{"compound": "MgIr2Si", "space_group": "#225", "system": "(110) surface, 4.2 Å film", "method": "optB88-vdW", "remark": "doubtful: it includes the strain energy of another functional's geometry", "γ_surf [J/m²]": 1.37}
{"compound": "HfZrO4", "space_group": "P-421m", "system": "(001) surface, 19.3 Å film", "method": "r2SCAN meta-GGA", "E_vac − E_VBM [eV]": 5.80}
{"compound": "TiNbSi4", "space_group": "#22", "system": "(110) surface, 6.2 Å film", "method": "r2SCAN meta-GGA", "DOS within ~0.2 eV of EF [states/eV per atom]": 0.548}
{"compound": "orthorhombic tridymite (SiO2)", "space_group": "#20", "method": "non-SCC DFTB (tight binding)", "atomic volume [Å3/atom]": 13.9, "observed": "volume 15.08 Å³/atom (diffraction)"}
{"compound": "CrB-type YbSi", "method": "r2SCAN meta-GGA", "remark": "doubtful: the average over energy may be far from the value at the Fermi level itself, and can even change the other way", "DOS within ~0.4 eV of EF [states/eV per atom]": 5.931}
{"compound": "CsRbLiInCl6", "space_group": "#216", "method": "DFT (PBE)", "remark": "doubtful: it includes the strain energy of another functional's geometry", "enthalpy of mixing ΔH_mix from the Fm-3m end members Rb2LiInCl6 and Cs2LiInCl6 [meV atom⁻¹]": 0.926}
{"compound": "HfTiGe2Si2", "space_group": "#22", "method": "MACE-MPA-0 (machine-learned potential)", "atomic volume [Å3/atom]": 15.9}
{"compound": "Mn2Cu3", "space_group": "#12", "system": "(100) surface, 7.3 Å film", "method": "DFT (PBEsol)", "average distance from each atom to its closest neighbor [angstrom]": 2.500, "height difference between the highest and lowest nuclei in the film [angstrom]": 6.408, "shortest interatomic distance [angstrom]": 2.482}